Calculated properties

Sb6Se2Te7 (space group Cm), neutral Sb vacancy (site 3 of 6), 45-atom cell by HSE06+D3(BJ) → calculated widest band gap in the vicinity of the Fermi level 0.498 eV, calculated energy separation between the highest filled and lowest empty states 0.000 eV
Al3GaSb3As (space group R3m) by mBJ → calculated widest band gap in the vicinity of the Fermi level 0.953 eV, calculated energy separation between the highest filled and lowest empty states 0.953 eV
Y2V2O7 (space group C2/m) by HSE06 hybrid DFT → calculated widest band gap in the vicinity of the Fermi level 2.510 eV, calculated energy separation between the highest filled and lowest empty states 1.084 eV, largest single-site spin moment (m_max) 0.872 μB
LiCaGaF6 (space group P312), neutral F self-interstitial, 27-atom supercell by r2SCAN meta-GGA → calculated widest band gap in the vicinity of the Fermi level 5.215 eV, calculated energy separation between the highest filled and lowest empty states 2.232 eV
TaO2 (space group I4_1/a), Sc atom occupying a Ta lattice site, on 1 of 8 sublattice sites by r²SCAN+rVV10 → calculated widest band gap in the vicinity of the Fermi level 2.438 eV, calculated energy separation between the highest filled and lowest empty states 0.000 eV; vs experimental value: TaO2 (P42/mnm): band gap = 0.3 eV (film, spectroscopic ellipsometry)
elpasolite-type Rb2NaAlF6, Pb atom occupying an Al lattice site, on 1 of 4 sublattice sites by DD-PBE0 → calculated widest band gap in the vicinity of the Fermi level 4.403 eV, calculated energy separation between the highest filled and lowest empty states 4.183 eV, total magnetic moment per cell 1 μB, largest single-site spin moment (m_max) 0.441 μB
Hf2TiSe6, neutral Hf-on-Ti antisite in a sheet, 36-atom cell by HSE06 hybrid DFT → calculated widest band gap in the vicinity of the Fermi level 0.985 eV, calculated energy separation between the highest filled and lowest empty states 0.985 eV
Sr2GeO4 (space group P2_1/c) by MN12-SX → calculated widest band gap in the vicinity of the Fermi level 5.509 eV, calculated energy separation between the highest filled and lowest empty states 5.509 eV
Li3SbS4 (space group I-42m) by r²SCAN-L → calculated widest band gap in the vicinity of the Fermi level 2.446 eV, calculated energy separation between the highest filled and lowest empty states 2.446 eV
21R-SiC, Mg atom occupying a Si lattice site (site 3 of 7), 3.57% Mg doping by HSE06 hybrid DFT (remark: doubtful: the moment doesn't fit the electron count, so bands are partly filled on this k-mesh) → calculated widest band gap in the vicinity of the Fermi level 1.208 eV, calculated energy separation between the highest filled and lowest empty states 0.000 eV, total magnetic moment per cell 1 μB, largest single-site spin moment (m_max) 0.153 μB; vs experimental value: undoped SiC (21R, R3m): band gap = 2.85 eV (77 K, indirect, exciton energy gap, optical absorption)
Co3C2Se2O10 (space group C2/m) by HSE12 → calculated widest band gap in the vicinity of the Fermi level 3.956 eV, calculated energy separation between the highest filled and lowest empty states 3.956 eV, largest single-site spin moment (m_max) 2.722 μB
α-AgAlO2, Br atom occupying an O lattice site, on 1 of 14 sublattice sites by HSE06 hybrid DFT → calculated widest band gap in the vicinity of the Fermi level 1.996 eV, calculated energy separation between the highest filled and lowest empty states 0.000 eV; vs experimental value: undoped AgAlO2 (R-3m): optical gap = 3.6 eV (powder, diffuse reflectance)
NaAg2SbBr6 (space group R3), neutral Na antisite on the Ag site (site 2 of 2), 30-atom supercell by r²SCAN+D3(BJ) → calculated widest band gap in the vicinity of the Fermi level 2.650 eV, calculated energy separation between the highest filled and lowest empty states 2.650 eV
Zr2N2O (space group C2/m), neutral Zr vacancy (6-fold site), 30-atom supercell by DD-r²SCANH → calculated widest band gap in the vicinity of the Fermi level 0.899 eV, calculated energy separation between the highest filled and lowest empty states 0.561 eV, total magnetic moment per cell 4 μB, largest single-site spin moment (m_max) 0.777 μB
CaSO4 (space group P6422) by DFT-LDA → calculated widest band gap in the vicinity of the Fermi level 5.896 eV, calculated energy separation between the highest filled and lowest empty states 5.896 eV
In3GaN4 (space group I-42m), neutral H interstitial, 32-atom cell by HSE06 hybrid DFT → calculated widest band gap in the vicinity of the Fermi level 0.765 eV, calculated energy separation between the highest filled and lowest empty states 0.000 eV